Calculated properties

crystal  space group  case  method  remark  result  experimental value
Ag3SbTe4  I-42m, No. 121  -  DFT-r2SCAN  -  shear modulus of elasticity 12 GPa; Young's modulus (Y) 32 GPa  -
copper mercury titanium telluride (Cu2HgTiTe4)  P-42m, No. 111  -  DFT-r2SCAN  -  bulk modulus K 27 GPa  -
Be2B2O5  P21  -  DFT-r2SCAN  -  shear modulus of elasticity 159 GPa; Young's modulus (Y) 377 GPa  -
Ca2MgSiF2  P63/mmc, No. 194  -  DFT-HSE06  -  calculated smallest valence-to-conduction band separation at the same k-point 1.27 eV  -
AlSiP  P3m1, No. 156  -  r2SCAN+rVV10  -  r2SCAN-BTE κ_l ∥ a at 300 K 92.27 W/m-K; component of the lattice thermal conductivity tensor along b at 300 K (DFT-r2SCAN, BTE) 92.27 W/m-K; c-axis κ_lat at 300 K from first-principles Boltzmann transport (r²SCAN) 75.72 W/m-K; mean free path above which phonons carry half of the heat at 300 K (Boltzmann transport, r²SCAN) 271.2 nm; mean κ_lat at 300 K with no phonon–isotope scattering (r2SCAN phonon BTE) 87.97 W/m-K; 4ph scattering rate Γ_4ph normalised by the total rate for heat-carrying modes at 300 K (BTE with r2SCAN force constants) 7.7 %  -
CaMnSiS4  P21, No. 4  -  DFT-r2SCAN  -  maximum local moment m_max 4.30 Bohr magnetons; saturation magnetisation μ_0M_s 0.00 T; FM stabilisation energy against the most favourable competing order -23.5 meV per magnetic atom  -
InSbS3  P21/m, No. 11  -  r2SCAN+rVV10  -  mean atomic volume 26.6 Å^3/atom  -
Cs2RbAsTe3  C2/c  -  DFT-HSE06  -  calculated smallest valence-to-conduction band separation at the same k-point 1.45 eV  -
Be2As2O7  Pmn21, No. 31  -  DFT-HSE06  -  mean atomic volume 13.2 Å^3/atom  -
LuScVMoC4  P-6m2, No. 187  -  DFT-PBEsol  -  total magnetic moment per atom 0.00 Bohr magnetons per atom  -
barium oxide (Ba3O)  P63/mcm, No. 193  (21-30) slab  r2SCAN+rVV10  perhaps lowered by a distortion  surface energy σ 0.31 J/m^2  -
bismuth iridate (Bi2Ir2O7)  Imma, No. 74  -  DFT-r2SCAN  -  crystallographic density D_x 11.01 g cm⁻³; signed distance to the hull of all other phases (positive above) 45 meV/atom; cohesive energy of the solid 4.58 eV atom⁻¹; total DOS at the Fermi energy 0.35 per eV per atom  -
AgTlSiP2  C2/m, No. 12  -  DFT-r2SCAN  -  crystallographic density D_x 5.44 g cm⁻³; cohesive energy of the solid 3.33 eV atom⁻¹; total DOS at the Fermi energy 0.022 per eV per atom  -
LiAgBi2O4  Iba2  -  optB86b-vdW  -  total magnetic moment per atom 0.00 Bohr magnetons per atom  -
Hf2GeN4  Fd-3m, No. 227  -  DFT-r2SCAN  -  total magnetic moment per atom 0.00 Bohr magnetons per atom  -
MnAg7 intermetallic  Fm-3m, No. 225  -  DFT-r2SCAN  -  maximum local moment m_max 4.42 Bohr magnetons; saturation magnetisation μ_0M_s 0.00 T; spin polarization ratio at the Fermi energy (absolute value) 0.00 %; FM stabilisation energy against the most favourable competing order -39 meV per magnetic atom  -
scandium monocarbide (ScC)  Pmmn, No. 59  -  DFT-r2SCAN  -  crystallographic density D_x 3.79 g cm⁻³; signed distance to the hull of all other phases (positive above) 23 meV/atom; cohesive energy of the solid 6.40 eV atom⁻¹; total DOS at the Fermi energy 0.31 per eV per atom  ScC (Fm-3m): density = 3.59 g/cm³
mullite-type BiMn2O5  -  temperature: 300  Boltzmann equation in r2SCAN+U  without scattering by spins  average κ_lat (r2SCAN+U, 300 K) 5.43 W/m-K; lowest directional κ_L at 300 K (r2SCAN+U, phonon BTE) 4.56 W/m-K; r2SCAN+U Boltzmann-transport phonon thermal conductivity anisotropy factor (highest/lowest direction) at T = 300 K 1.30  -
HgZn2Be7Te10  P-4m2  -  r2SCAN+rVV10  -  total magnetic moment per atom 0.00 Bohr magnetons per atom  -
BeZn3Al4Sb4Te4  Pm, No. 6  -  r2SCAN+rVV10  -  crystallographic density D_x 4.87 g cm⁻³; signed distance to the hull of all other phases (positive above) 20 meV/atom; cohesive energy of the solid 3.18 eV atom⁻¹  -
nickel gallium germanide (Ni4GaGe3)  Pmc21, No. 26  -  DFT-r2SCAN  -  bulk modulus K 150 GPa  -
Mg3B4O  P-3m1, No. 164  -  DFT-r2SCAN  -  formation energy from the elements -0.88 eV atom⁻¹  -
lithium manganese antimonide (Li3Mn3Sb2)  Cm, No. 8  -  DFT-r2SCAN  -  formation energy from the elements -0.31 eV atom⁻¹  -
LaBCO (Ba2LaCu3O7)  Pmmm, No. 47  -  DFT-r2SCAN  -  a* − b* 4.0  -
brannerite-type magnesium metavanadate  -  -  DFT-r2SCAN  -  mean atomic volume 11.2 Å^3/atom  volume = 11.28 Å³/atom (diffraction)
CaCo2Ni2 intermetallic  I4/mmm, No. 139  -  DFT-r2SCAN  -  crystallographic density D_x 6.22 g cm⁻³; signed distance to the hull of all other phases (positive above) 238 meV/atom; cohesive energy of the solid 3.99 eV atom⁻¹; total DOS at the Fermi energy 0.91 per eV per atom  -
normal spinel ZFO  -  -  r2SCAN+U  -  formation energy from the elements -1.71 eV atom⁻¹  formation enthalpy = -1172 kJ/mol, or -1.735 eV/atom (298 K, Barin's thermochemical tables)
reidite (zirconium orthosilicate)  -  -  DFT-r2SCAN  -  shear modulus of elasticity 115 GPa; Young's modulus (Y) 298 GPa  ZrSiO4 (I41/amd): shear modulus = 109.3 GPa (single crystal, 295 K, Voigt-Reuss-Hill average of measured adiabatic elastic constants); ZrSiO4 (zircon, I41/amd): Young's modulus = 195 GPa (ceramic, 298 K, monolithic, average of four samples, flexure load-deflection)
Ta5As4  I4/m  -  the Boltzmann equation for a metal (r2SCAN, scaled by Ziman's formula, with PBEsol's spin-orbit correction)  -  r2SCAN Ziman electron-phonon resistivity at 77 K, SOC-corrected where applicable 10.05 μΩ·cm  -
K4Ga4Ge12Si7  P-43n  -  DFT-HSE06  -  calculated band gap E_g 1.13 eV  -
LiAl3  R-3m  -  DFT-PBEsol  -  bulk modulus K 57 GPa  -
calcium neodymium telluride (CaNd3Te4)  Cmmm, No. 65  (021) slab  DFT-r2SCAN  -  work function 3.07 eV  -